Calculated properties

At the r²SCAN level, monoclinic ZrWMoN$_{2}$ (Cc, No. 9) shows a calculated band gap of 0.0 eV.
At the r2SCAN+rVV10+SOC level, rhombohedral Sn$_{3}$Si$_{5}$ (R3m, No. 160) shows an energy of formation of 0.2 eV/atom.
According to RS-DDH, chalcopyrite CuAlTe$_{2}$ has a calculated band gap of 1.9 eV. As measured, it has a band gap of 2.06 eV (chalcopyrite, 300 K).
At the r²SCAN level, orthorhombic RaAlInTe$_{4}$ (I222, No. 23) (+1.2% strain applied along the [100] axis) shows a calculated smallest direct gap of 1.789 eV.
At the r²SCAN level, tetragonal Ca$_{2}$PdIn (P4/mmm, No. 123) shows an energy of formation of -0.6 eV/atom.
At the r²SCAN level, tetragonal CaZrCo$_{2}$ (P4/mmm, No. 123) (remark: without LO-TO splitting) shows a top optical phonon of 230 cm-1.
At the MACE-MPA-0 (machine-learned potential) level, tetragonal La$_{3}$FeSb (P4mm, No. 99) (remark: without LO-TO splitting) shows a top optical phonon of 120 cm-1.
At the HSE06 level, MoAs2 (C2/m) (at 10 GPa) shows a calculated band gap of 0.0 eV. When MoAs2 (C2/m) at ambient pressure is measured, the band gap is 0 eV (a metal, no gap).
According to PBEsol, TaRu5 (P4/mmm) has a resistivity times mean free path, ρλ (along c) of 11.70 10⁻¹⁶ Ω m².
According to rVV10, TiAs2O6Cl2 (P-3) has a volume of 20 Å³/atom.
According to DD-RSH-CAM, rhombohedral Ba$_{2}$La$_{4}$SO$_{7}$ (R3m, No. 160) (biaxially strained by +4.5% in the (0001) plane) has a calculated band gap of 5.6 eV.
According to r²SCAN, monoclinic Ta$_{2}$O$_{5}$ (C2/m, No. 12) (biaxially strained by +1% in the (100) plane) has a volume of 18 Å³/atom. Measurements on unstrained Ta2O5 (Pmmm) find a volume of 12.73 Å³/atom (diffraction).
According to PET-OMAD-S (machine-learned potential), orthorhombic Al$_{3}$PAsSb (C222$_{1}$, No. 20) has a bulk modulus of 65 GPa.
According to PBEsol, Sn3Ge3SeSTe4 (Cm) (remark: doubtful: the cells may differ in a second way, such as a distortion that only some of them made, so their differences needn't come from the stated change) has a highest zone-centre vibration of the computed cell of 193.0 cm⁻¹ and an energy of mixing from Sn3Ge3Se2Te4 and Sn3Ge3S2Te4 in the Cm structure of 1.039 meV/atom.
At the PET-MAD-S 1.6 (machine-learned potential) level, La4Cu3Ge (Pmm2) (remark: without LO-TO splitting) shows a top optical phonon of 170 cm-1.
According to r²SCAN, orthorhombic Mg$_{2}$SnO$_{4}$ (Pbam, No. 55) has a lowest optical phonon at the zone centre (negative if imaginary) of 111.8 cm⁻¹, a mean lattice thermal conductivity at 300 K of 10.50 W/(m K) and a mean lattice thermal conductivity at 300 K with a single isotope of each element of 10.71 W/(m K).